compound  symmetry  case  method  remark  result  experiment
orthorhombic GeSiO₄  No. 20  (001) biaxial strain, ε∥ = +3%, ε⊥ = 0  PBEsol+D3(BJ)  -  strain-induced change in total energy 2.676 meV atom⁻¹; avg. in-plane stress (+ = tension) 1.530 GPa  -
trigonal In₄Te₂SeS  No. 156  P3m1 ordered phase, 12% dissimilar pairs  PBE+D3(BJ)  doubtful: the gap is so narrow that the bands may be crossed or inverted  computed band gap Eg 0.10 eV  -
Mn3Fe3Ga2  C2/m  +1.6% biaxial strain in the (010) plane  DFT (PBEsol)  -  cell length a 7.984 Å; unit-cell edge length b 3.533 Å; lattice parameter c 7.501 Å; mass per unit volume 8.407 g cm⁻³; avg. NN distance rNN 2.480 Å; shortest bond length from Fe to its first coordination sphere 2.482 Å  -
cubic SrBi₃ intermetallic  No. 221  lattice parameters set to CaBi₃ values  r2SCAN+D3(BJ)  -  computed band gap Eg 0.00 eV  unstrained SrBi3 (Pm-3m): band gap 0 eV (a metal, no gap)
monoclinic CdFeSi₂O₆  No. 15  -  PBE+U  -  mean atomic volume 12.0 Å^3/atom  -
Co2PdNi3  P3m1  -  WC  -  DOS within ~0.2 eV of EF 1.208 states/eV per atom; spin polarisation of the electronic states near the Fermi level -72.06 %; max. atomic spin moment ms 1.800 μB  -
cubic Co  No. 225  -  LDA (VWN)  -  net spin moment 1.55 μB per atom  saturation moment per atom 1.7 μB (fcc, bulk phase value)
tetragonal TaSbO₅  No. 107  2 GPa  DFT (PBEsol)  -  mean atomic volume 18.3 Å^3/atom  -
KLaTi2O6  Pmm2  -  SevenNet-0 (machine-learned potential)  -  bulk modulus B 112 GPa  -
tetragonal W₃MoO₁₂ (tungsten molybdenum oxide)  No. 123  (110) biaxial strain, ε∥ = +2.4%, ε⊥ = 0  r2SCAN meta-GGA  -  computed band gap Eg 0.43 eV  -
trigonal Mo₂Se₃Te  No. 156  under biaxial strain of -3% in the (0001) plane  HSE06 hybrid DFT  -  computed minimum direct energy gap 1.556 eV  Mo2Se3Te (alloy, P63/mmc): optical gap 1.42 eV (1 layer, photoluminescence peak)
monoclinic HfGeSi  No. 15  -  PET-OMat-S (machine-learned potential)  -  heat of formation -0.45 eV per atom  -
monoclinic Ni₇AuIn₄ intermetallic  No. 10  strained +1.5% in shear between [100] and [010]  DFT (PBEsol)  -  DOS within ~0.4 eV of EF 0.703 states/eV per atom; strain-induced change in total energy 0.379 meV atom⁻¹; shear stress 0.558 GPa  -
EuGe2-type CaSi₂  -  -  DFT (PBE)  doubtful: it includes the strain energy of another functional's geometry  total-energy difference E − E_R3̄m 20.94 meV atom⁻¹  -
tetragonal ZrTiPd₂Sn₂ intermetallic  No. 115  -  PET-MAD-S 1.6 (machine-learned potential)  -  mean atomic volume 20.5 Å^3/atom  -
3R-InSe  -  -3% [0001] uniaxial strain  PBE+D3(BJ)  -  cell length a 4.062 Å; lattice parameter c 24.17 Å; mass per unit volume 5.591 g cm⁻³; avg. NN distance rNN 2.661 Å; shortest bond length from Se to its first coordination sphere 2.661 Å; distance from Se to its farthest first-shell neighbor 2.662 Å  unstrained InSe (rhombohedral, R3m): a = 4.005, c = 24.96 Å (X-ray diffraction), density 5.53 g/cm³
Sb₂Se₂Te  -  two-dimensional structure  HSE06 hybrid DFT  doubtful  ionization energy 5.35 eV  -
trigonal Ba₂SrTi₃O₉ (barium strontium titanium oxide)  No. 156  under biaxial strain of +0.75% in the (001) plane  MACE-MPA-0 (machine-learned potential)  doubtful: the cells may differ in a second way, such as a distortion that only some of them made, so their differences needn't come from the stated change  strain-induced change in total energy 0.950 meV atom⁻¹; avg. in-plane stress (+ = tension) 1.926 GPa  -
hexagonal La₅Sn₃ intermetallic  No. 193  -  r2SCAN meta-GGA  without LO-TO splitting  ω_max(Γ) 134 cm-1  -
trigonal MgCd₄ZnS₆ (magnesium cadmium zinc sulfide)  No. 156  under biaxial strain of -2.4% in the (101̄0) plane  vdW-DF2  -  effective mass of electrons 0.17 mₑ  -
rhombohedral PbIn₂ZrO₆ (lead indium zirconium oxide)  No. 155  3 GPa  r2SCAN meta-GGA  -  cell length a 5.770 Å; lattice parameter c 13.83 Å; mass per unit volume 7.796 g cm⁻³; avg. NN distance rNN 2.084 Å; shortest bond length from Pb to its first coordination sphere 2.367 Å; distance from Pb to its farthest first-shell neighbor 2.367 Å  -
LuLa4Sc3Si4  C2/m  -  PET-OMAD-S (machine-learned potential)  without LO-TO splitting  ω_max(Γ) 320 cm-1  -
orthorhombic Ta₂NbP₃ (tantalum niobium phosphide)  No. 46  -  DFT-LDA  -  mean atomic volume 17.2 Å^3/atom  -
orthorhombic TiPdAlAs (titanium palladium aluminum arsenide)  No. 31  +0.8% [010] uniaxial strain  DFT (PBE)  -  distance from As to its farthest first-shell neighbor 2.845 Å; average transverse strain -0.255 %  -
rhombohedral SnSi₃ (tin silicide)  No. 166  lattice parameters set to GeSi₃ values  DFT-LDA  -  DOS within ~0.2 eV of EF 0.415 states/eV per atom; Fermi velocity averaged over the Fermi surface 9.050 10⁵ m/s  -
tetragonal Mn₂SSe  No. 99  under biaxial strain of +1% in the (001) plane  rVV10  -  relative change in the (001) interplanar spacing -1.052 %  -
C49 TiSi₂  -  +2% [010] uniaxial strain  DFT (PBE)  -  mean atomic volume 14.5 Å^3/atom  unstrained TiSi2 (Fddd): volume 14.14 Å³/atom (diffraction)
trigonal InAuBr₂ (indium gold bromide)  No. 156  -  PBE+D3(BJ)  -  heat of formation -0.33 eV per atom  -
tetragonal CSi₃  No. 115  -  DFT (PBEsol)  -  mass per unit volume 2.741 g cm⁻³; avg. NN distance rNN 2.052 Å; cell length a 3.412 Å; lattice parameter c 5.009 Å; average of the 4 shortest interatomic distances from the C site 1.978 Å  -
tetragonal Pb₃HfSn₂O₉ (lead hafnium tin oxide)  No. 123  10 GPa  DFT (PBE)  -  cell length a 4.065 Å; lattice parameter c 12.12 Å; mass per unit volume 9.795 g cm⁻³; avg. NN distance rNN 2.190 Å; shortest bond length from Sn to its first coordination sphere 2.010 Å; distance from Sn to its farthest first-shell neighbor 2.032 Å  -
trigonal MgHg₃Zn₂S₆ (magnesium mercury zinc sulfide)  No. 156  -  GLLB-SC  -  computed minimum direct energy gap 1.152 eV  -
hexagonal Hf₄AlC₃ (hafnium aluminum carbide)  No. 194  lattice parameters set to Nb₄AlC₃ values  DFT (PBE)  -  DOS within ~0.4 eV of EF 0.227 states/eV per atom  -